Simulation summary

Within r2SCAN, TaNb4Ga3 (space group No. 140) is found to have a volume per atom of 17 Å3/atom.
Within HSEsol, LiLa2TaO6 (space group No. 14) is found to have a volume per atom of 13 Å3/atom.
LaYSc2Te6 (space group No. 11) was studied in r2SCAN+rVV10, where its volume per atom equals 31 Å3/atom.
HfRhGa (space group No. 189) was studied in r2SCAN, where its volume per atom equals 17 Å3/atom.
Th2Au2In (space group No. 127) was studied in r2SCAN, where its volume per atom equals 26 Å3/atom.
LuNiO3 (space group No. 62) was studied in r2SCAN+rVV10, where its volume per atom equals 10 Å3/atom. Measurements on LuNiO3 (P21/c) find a volume of 10.31 Å³/atom (diffraction).
Th2CN (space group No. 166) was studied in PBEsol, where its volume per atom equals 18 Å3/atom.
Ta2NbC2 (space group C2/c) was studied in r2SCAN, where its volume per atom equals 13 Å3/atom.
Within r2SCAN, W2AlB2 (space group P4/mbm) is found to have a volume per atom of 11 Å3/atom.
Ag2TiO3 (space group No. 15) was studied in r2SCAN, where its volume per atom equals 13 Å3/atom. Measurements on it find a volume of 13.18 Å³/atom (diffraction).
Hf3O (space group No. 167) was studied in r2SCAN, where its volume per atom equals 17 Å3/atom.
Within r2SCAN, TiCoGa (space group No. 189) is found to have a volume per atom of 13 Å3/atom.
Tl2ZnCl8 (space group No. 12) was studied in r2SCAN+rVV10, where its volume per atom equals 26 Å3/atom.
Cu2CdSiTeSe3 (space group Cm) was studied in HSE06, where its volume per atom equals 24 Å3/atom.
Within r2SCAN+rVV10, ordered AgIn0.5Al0.5Se2 (space group No. 82) is found to have a volume per atom of 26 Å3/atom.
Within r2SCAN, Hf15SiO32 (space group P1) is found to have a volume per atom of 11 Å3/atom.